First-principles data

compound & symmetry & system & method & remark & result & experiment \\
\hline
InAuAlAs₃ & Cm, monoclinic & lattice fixed to that of InGaAlAs₃ & PBE+D3(BJ) & - & electronic density of states near the Fermi level (within about 0.2 eV) 0.523 states/eV per atom & - \\
niobia & I4/mmm, tetragonal & - & HSE06@PBE & - & computed minimum vertical band gap 2.890 eV & Nb2O5 (orthorhombic T-phase, Pbam): band gap = 3.42 eV (powder, UV-vis spectroscopy) \\
In₂GaNAs₂ & Imm2, orthorhombic & - & PBE+D3(BJ) & doubtful: it includes the strain energy of another functional's geometry & heat of formation -0.02 eV/atom & - \\
zincblende indium(III) nitride & - & -2.4% (001) biaxial strain & GFN1-xTB (tight binding) & - & softest optical mode frequency at q = 0 (negative if unstable) 433.7 cm^-1 & - \\
cerium hexaboride & Pm3̄m, cubic & - & PBEsol+D3(BJ) & doubtful & electronic density of states near the Fermi level (within about 0.2 eV) 0.687 states/eV per atom; spin polarization near the Fermi level 58.55 % & - \\
MgZnAsCl & - & sheet, -0.5% biaxial strain in its plane & PBEsol+D3(BJ) & doubtful & CBM depth below vacuum 4.30 eV & - \\
2H-lead diiodide & - & -1.2% (0001) biaxial strain & PBE+D3(BJ) & - & harmonic mean of the directional hole effective masses 0.665 mₑ; energy relative to the unstrained structure 1.005 meV atom⁻¹; average in-plane normal stress (+ tensile, − compressive) -0.327 GPa & - \\
MgAg₄Sn & F4̄3m, cubic & - & SevenNet-0 (machine-learned potential) & without LO-TO splitting & maximum zone-center phonon frequency (no LO-TO splitting) 243 cm^-1 & - \\
KTlIn₂C₂ & P6̄m2, hexagonal & - & LDA & - & electronic density of states near the Fermi level (within about 0.2 eV) 0.207 states/eV per atom & - \\
KBiSn2O6 & C2/m & - & MACE-MPA-0 (machine-learned potential) & - & bulk modulus 76 GPa & - \\
Au₂Cu₂In₃Sn & Pmm2, orthorhombic & - & r2SCAN & - & volume per atom 19.5 Å³ per atom & - \\
HfZr2Nb2N5 & I4mm & - & SevenNet-l3i5 (machine-learned potential) & - & volume per atom 11.7 Å³ per atom & - \\
L12 lanthanum tristannide & Pm3̄m, cubic & - & PBE & - & vL (polycrystal) 3.529 km s⁻¹; polycrystalline shear wave velocity 1.930 km s⁻¹; Debye temperature (elastic) 211.3 K & Debye temperature = 205 K (calorimetric, experimental value quoted from Bucher et al.) \\
MnPtNi₂ & Pmm2, orthorhombic & -2.4% (010) biaxial strain & PBE & - & volume per atom 12.4 Å³ per atom & - \\
In₂AlB₃N₆ & P6̄, hexagonal & - & PET-OMAD-S+D3(BJ) (machine-learned potential) & - & softest optical mode frequency at q = 0 (negative if unstable) -77.79 cm^-1 & - \\
In₂FeAlO₆ & C2/m, monoclinic & - & PBEsol & - & theoretical density 6.617 g/cm³; ⟨dNN⟩ 1.936 Å; lattice parameter a 5.286 Å; lattice parameter b 5.192 Å; c-axis length 7.470 Å; angle between the a and c axes of the conventional cell 90.52 ° & - \\
C54 TiSi2 & Fddd & at 3 GPa & PET-MAD-S 1.6 (machine-learned potential) & - & volume per atom 13.6 Å³ per atom & TiSi2 (Fddd) at ambient pressure: volume = 14.14 Å³/atom (diffraction) \\
TiMoSi₂ & Pmm2, orthorhombic & - & MS2 & - & electronic density of states near the Fermi level (within about 0.2 eV) 0.432 states/eV per atom; average electron speed at the Fermi level 5.568 10⁵ m/s & - \\
Pt₃NiGe₂Si₂ & Pm, monoclinic & uniaxially strained by -2.4% along [001] & r2SCAN & - & electronic density of states near the Fermi level (within about 0.4 eV) 0.264 states/eV per atom; energy relative to the unstrained structure 4.266 meV atom⁻¹; longitudinal stress in uniaxial tension (+) or compression (−) -3.882 GPa & - \\
Fe₄BiP & P4mm, tetragonal & - & PW91 & - & total magnetic moment per atom 0.00 μ_B/atom & - \\
silicon dioxide & Pna2₁, orthorhombic & uniaxially strained by +3.6% along [001] & non-SCC DFTB (tight binding) & - & volume per atom 14.4 Å³ per atom & unstrained SiO2 (P3221): volume = 12.56 Å³/atom (diffraction) \\
GeZnO₂ & Pmc2₁, orthorhombic & - & PBEsol & - & softest optical mode frequency at q = 0 (negative if unstable) 59.74 cm^-1; average high-frequency dielectric constant 4.511; mean long-wavelength refractive index 2.124 & - \\
HfZrNb₂O₈ & P2/m, monoclinic & +3% strain along the [010] axis, no transverse cell relaxation & PET-OMAD-S (machine-learned potential) & - & energy relative to the unstrained structure 10.98 meV atom⁻¹; longitudinal stress in uniaxial tension (+) or compression (−) 10.92 GPa & - \\
NiPt & P-6m2 & +1.2% uniaxial strain along [0001] & PET-OMat-S (machine-learned potential) & - & volume per atom 13.6 Å³ per atom & - \\
Cu₃In₂AlO₆ & C2/m, monoclinic & uniaxially strained by +1% along [100] & PBEsol & - & volume per atom 12.5 Å³ per atom & - \\
Si₃As₄ & P6₃/m, hexagonal & - & vdW-DF-cx & - & computed VBM–CBM gap 0.00 eV & - \\
NbSiC₂ & P3m1, trigonal & - & LAK & - & electronic density of states near the Fermi level (within about 0.2 eV) 0.193 states/eV per atom & - \\
WZ indium(III) phosphide & - & - & HSE03 & - & computed VBM–CBM gap 1.09 eV & InP (P63mc): band gap = 1.42 eV (nanostructure, 300 K, photoluminescence) \\
TaTiSi₂ & R3̄m, rhombohedral & -3% (0001) biaxial strain, out-of-plane dimension fixed & PET-OMat-S (machine-learned potential) & - & energy relative to the unstrained structure 26.94 meV atom⁻¹; average in-plane normal stress (+ tensile, − compressive) -9.266 GPa & - \\
InGaAlSb₃ & Cm, monoclinic & - & PBEsol & - & heat of formation -0.09 eV/atom & - \\
In₃PAs₂ & P3m1, trigonal & - & HSE06 & - & computed VBM–CBM gap 0.43 eV & In3PAs2 (alloy, F-43m): band gap = 0.7 eV (0 K, transmission edge and photoluminescence) \\
SnGeN₂ & Ima2, orthorhombic & -1.5% (010) biaxial strain & PBEsol & - & harmonic mean of the directional hole effective masses 0.601 mₑ & - \\